First-principles data

Compound  Space group  Method  Result  observed
Hg3(BO3)2  P-1  r2SCAN+rVV10  mean atomic volume 14.6 Å^3/atom  Hg3(BO3)2 (R-3c): volume 13.55 Å³/atom (293 K, diffraction)
Eu3(BO3)2  R-3  DFT (r2SCAN)  site magnetic moment (max.) 6.79 μ_B; saturation magnetization 1.62 T; unsigned degree of spin polarisation at EF 93 %; magnetic energy difference ΔE = E_other − EFM (lowest-energy other order) 13 meV per magnetic atom  -